When NiSi (Pnma) is measured, the formation enthalpy is -86.3 kJ/mol. When MnP-type NiSi is calculated with PBEsol (remark: doubtful: it includes the strain energy of another functional's geometry), the formation energy is -0.57 eV per atom.
When the (110) surface of CsCl-type LiAg (Pm-3m) (13.2 Å film) is calculated with PBE (remark: doubtful), the density of states within about 0.2 eV of the Fermi level is 0.312 states/eV per atom.
We ran PBE on InMg₅ (P6̄2m, no. 189) and found that its volume is 23.0 Å³ per atom.
When Bi substituting for Se (site 3 of 3) in Mo2Se3Te (P3m1) (under -1.5% of biaxial strain in the (0001) plane, 1 in 12) is calculated with PBE+D3(BJ), the substitution energy is 2.00 eV.